Computed values

DyVO4 in I41/amd by AM05 => volume 13.2 Å³/atom; vs measured: volume = 13.34 Å³/atom (diffraction)
Bi4GeTe7 in P-3m1 by rev-vdW-DF2 => energy of formation -0.20 eV/atom; vs measured: formation enthalpy = -191 kJ/mol
BiMn2O5 in Pbam by BLYP => spin moment of Mn 3.02 μB
orthorhombic YFeO3 in Pnma by PBE+U (remark: of the electrons alone, at long wavelengths) => refractive index 2.51, birefringence 0.0795; vs measured: size of the birefringence = 0.034 (single crystal, n_a - n_b, light along c, wavelengths 1100-1800 nm; later compensator data somewhat smaller, polarization rotation spectrum)
RbBa2P5O15 in Pc by r²SCAN => cohesive energy 5.45 eV per atom
zinc-blende ZnSe in F-43m, structure relaxed at the r²SCAN level by QSGW with the vertex => calculated band gap 3.00 eV; vs measured: band gap = 2.7 eV (bulk)
α-BiB3O6 by r2SCAN+D4 => bulk modulus 54 GPa; vs measured: bulk modulus = 38 GPa (high-pressure powder XRD)
hcp Co in P63/mmc by r2SCAN+D4 => lattice constant a 2.465 Å, lattice constant c 4.005 Å; vs measured: a = 2.507 Å (hcp, bulk)
hexagonal MgB2 by LDA => isotropic shear modulus 128 GPa, isotropic Young's modulus 303 GPa, isotropic Poisson's ratio 0.184, elastic constant C11 452 GPa, elastic constant C12 66.3 GPa, elastic constant C13 41.9 GPa; vs measured: shear modulus = 115.6 GPa (polycrystal, 295 K, resonant ultrasound spectroscopy), Young's modulus = 385 GPa (single crystal, 60 mN load, inclusion grains in sintered sample, nanoindentation), Poisson's ratio = 0.183 (ceramic, resonant ultrasound spectroscopy)
BiSeI in Pnma by r2SCAN0 => lattice constant a 8.924 Å, lattice constant b 4.238 Å, lattice constant c 10.998 Å; vs measured: a = 8.697, b = 4.221, c = 10.574 Å (293 K, diffraction, on the paper's own axes)
Eu3In2P4 in Pnnm by PBE+D3 => energy of formation -0.92 eV/atom
alpha-BeCl2 by r²SCAN => lattice constant a 5.415 Å, lattice constant b 10.062 Å, lattice constant c 5.238 Å; vs measured: a = 5.285, b = 9.807, c = 5.227 Å (diffraction, on the paper's own axes)
dolomite CaMg(CO3)2 in R-3 by vdW-DF3-opt2 => energy of formation -2.32 eV/atom; vs measured: formation enthalpy = -2324.5 kJ/mol, or -2.4092 eV/atom (dolomite, 298 K)
MnB4 in P21/c by PBE0 => spin moment of Mn 0.85 μB
MnGa4 in Im-3m by PBE+D3 (remark: in its own antiferromagnetic order) => net moment 0.00 μB/atom
L10 FePt by BEEF-vdW => longitudinal speed of sound 4.53 km/s, transverse speed of sound 2.42 km/s, Debye temperature 327 K; vs measured: FePt (L1_0, P4/mmm): Debye temperature = 340 K (correlated Debye model)